Simulation summary

Compound & Symmetry & System & Functional & Remark & Calculated band gap [eV] & experiment \\
\hline
Pt4Si & I4/mcm & - & r²SCAN & - & 0.00 & - \\
ThRuTe (thorium ruthenium telluride) & P4/nmm & - & HSE & - & 0.00 & - \\
Cs$_2$PbB$_6$O$_{12}$ & R-3c & - & r2SCAN+rVV10 & - & 3.63 & - \\
TlSbO$_3$ & P-31c & - & vdW-DF3-opt2 & - & 2.36 & - \\
ThSnF$_8$ (thorium tin fluoride) & Pm & - & HSE & - & 6.58 & - \\
Ba2La3Ac3In8 & Pm-3m & - & r2SCAN+rVV10 & - & 0.00 & - \\
ThSnF$_6$ (thorium tin fluoride) & P2$_1$ & - & HSE & - & 5.82 & - \\
ScPd$_3$B (scandium palladium boride) & Pm-3m & - & r2SCAN+rVV10 & - & 0.00 & - \\
BaSeS & C2/m & - & HSE & - & 2.39 & - \\
CsMgH$_3$ (cesium magnesium hydride) & R-3m & - & HSE & - & 3.67 & - \\
ZnO (zinc oxide) & P6$_3$mc & - & HSE & - & 2.44 & ZnO (hexagonal): band gap = 3.44 eV (direct, at low temperature) \\
α-As2Te3 & C2/m & - & HSE & - & 0.76 & band gap = 1.0 eV (monoclinic, 0 K) \\
LuScV2O8 & I-4m2 & - & HSE & - & 4.30 & - \\
Ac-Pd-Al compound AcPd$_2$Al$_3$ & Cmcm & - & r²SCAN & - & 0.00 & - \\
chalcopyrite-type ZnSiP$_2$ & - & - & HSE06+D3 & - & 1.92 & band gap = 2.1 eV (chalcopyrite) \\
Y$_2$O$_2$BrCl & R3m & - & r²SCAN & - & 4.17 & - \\
ErNiSi3 & Cmmm & - & r²SCAN & 4f levels left out & 0.00 & - \\
K$_2$PdF$_6$ (potassium palladium fluoride) & P-3m1 & - & HSE & - & 4.39 & - \\
alpha-PbO2-type SnO$_2$ & - & start: r²SCAN & GW (G0W0@r2SCAN) & - & 3.69 & SnO2 (Pbcn): band gap = 3.74 eV (film, optical transmission) \\
Ca(OH)$_2$ & Pnma & - & r²SCAN & - & 5.16 & - \\
BaBiO$_2$Cl & Cmcm & - & DD-r2SCANH with spin-orbit coupling & - & 5.11 & band gap = 3.71 eV (powder, UV-vis diffuse reflectance) \\
Ra-Pd-Ag-Tl compound Ra$_2$Pd$_2$AgTl & Cm & - & r²SCAN & - & 0.00 & - \\
NaLiH2 & R-3m & - & GGA-PBE & - & 4.05 & - \\
TlScSe$_2$ (thallium scandium selenide) & P6$_3$/mmc & - & HSE06+D3 & - & 0.99 & - \\